Crystal & Space group & System & Method & Remark & Result & experimental value \\
\hline
TaWN2 & Imm2 & (001) in-plane biaxial strain of +1% & DFT-LDA & - & DOS within ~0.2 eV of EF 0.359 states/eV per atom; mean Fermi velocity ⟨vF⟩ 5.319 10⁵ m/s & - \\
Ga2SeS & P-6m2 & - & PBE+D3(BJ) & - & cell volume per atom 23.2 Å^3/atom & - \\
wurtzite MgTe & - & biaxially strained by +3% in the (10-10) plane, cell otherwise fixed & DFT (PBE) & - & electron band mass 0.17 m₀ & - \\
L21 LuCu2In & - & - & PBE+D3(BJ) & - & cell volume per atom 16.9 Å^3/atom & volume 17.24 Å³/atom (diffraction) \\
Ti2TaMoRu4 & P4/mmm & - & DFT (PBE) & - & ΔEf -0.35 eV/atom & - \\
Ga2TeSe & P63mc & -1.5% biaxial strain in the (0001) plane & r2SCAN+rVV10 & - & E_strained − E_unstrained 4.264 meV per atom; average of the two in-plane principal stresses (tension taken as positive) -1.707 GPa & - \\
CuAu-type CuInSe2 & - & +2% [001] uniaxial strain & optB88-vdW & - & cell volume per atom 26.3 Å^3/atom & unstrained CuInSe2 (I-42d): volume 24.26 Å³/atom (diffraction) \\
Rb2FCl & P4/mmm & - & PBE+D3(BJ) & - & cell volume per atom 31.1 Å^3/atom & - \\
ordered PtGe0.375Si0.625 & Pm & +1% [100] uniaxial strain & PET-OMAD-S (machine-learned potential) & - & cell volume per atom 15.4 Å^3/atom & - \\
PbZn2S2Se & P3m1 & - & DFT (PBE) & - & orientationally averaged effective hole mass (harmonic average) 0.686 m₀ & - \\
rhombohedral WS2 & - & +2% [0001] uniaxial strain & r2SCAN+D3(BJ) & - & electron band mass 0.57 m₀ & - \\
InAlAsCl & R3m & - & rev-vdW-DF2 & - & ΔEf -0.45 eV/atom & - \\
TiSi4C5 & R3m & at 2 gigapascals & r2SCANh & - & calculated band gap Eg 1.86 eV & - \\
ordered PbZr0.5Ti0.5O3 & Pmm2 & (010) in-plane biaxial strain of +2.25% & MACE-MPA-0 (machine-learned potential) & doubtful: it relaxed to a cell whose proportions differ from the given one's by over 8% & cell volume per atom 15.1 Å^3/atom & - \\
wurtzite CdS & - & - & r2SCAN meta-GGA & - & melting temperature 1549 K & melting point 1750 K \\
TiFe3Co2 & Cmmm & -3% biaxial strain in the (010) plane, other dimensions held & DFT (PBE) & doubtful & DOS within ~0.2 eV of EF 0.762 states/eV per atom; DOS spin polarization near EF -53.81 %; highest spin magnetic moment among all atomic sites 2.315 μB; E_strained − E_unstrained 30.51 meV per atom; average of the two in-plane principal stresses (tension taken as positive) -14.24 GPa & - \\
Hg3SeTe2 & P3m1 & - & r2SCAN+D3(BJ) & - & ΔEf -0.18 eV/atom & - \\
CoAgCu2 & P4/mmm & - & r2SCAN+rVV10 & - & DOS within ~0.2 eV of EF 0.418 states/eV per atom; DOS spin polarization near EF -44.00 %; highest spin magnetic moment among all atomic sites 1.926 μB & - \\
orthorhombic tridymite (SiO2) & C2221 & - & DFT-LDA & doubtful & orientationally averaged effective hole mass (harmonic average) 2.378 m₀ & - \\
Ba2SnZrO6 & P4/mmm & - & DFT (PBE) & - & bulk modulus B0 136 GPa & - \\
ordered Cu3Ta0.5Nb0.5Se4 & P-42m & - & PET-OMAD-S (machine-learned potential) & - & stiffness matrix element C44 17.97 GPa & - \\
Y2O3 & P-3m1 & on the lattice of La2O3 & DFT (PBE) & - & average nearest-neighbor distance 2.436 Å; avg. NN distance at the Y site (7 neighbors) 2.539 Å & - \\
PdAu2In3 & P3m1 & - & DFT (PBEsol) & doubtful & DOS within ~0.2 eV of EF 0.310 states/eV per atom & - \\
WO3 & Pbca & +2% [001] uniaxial strain, lateral dimensions fixed & DFT (PBE) & doubtful & orientationally averaged effective hole mass (harmonic average) 1.683 m₀ & - \\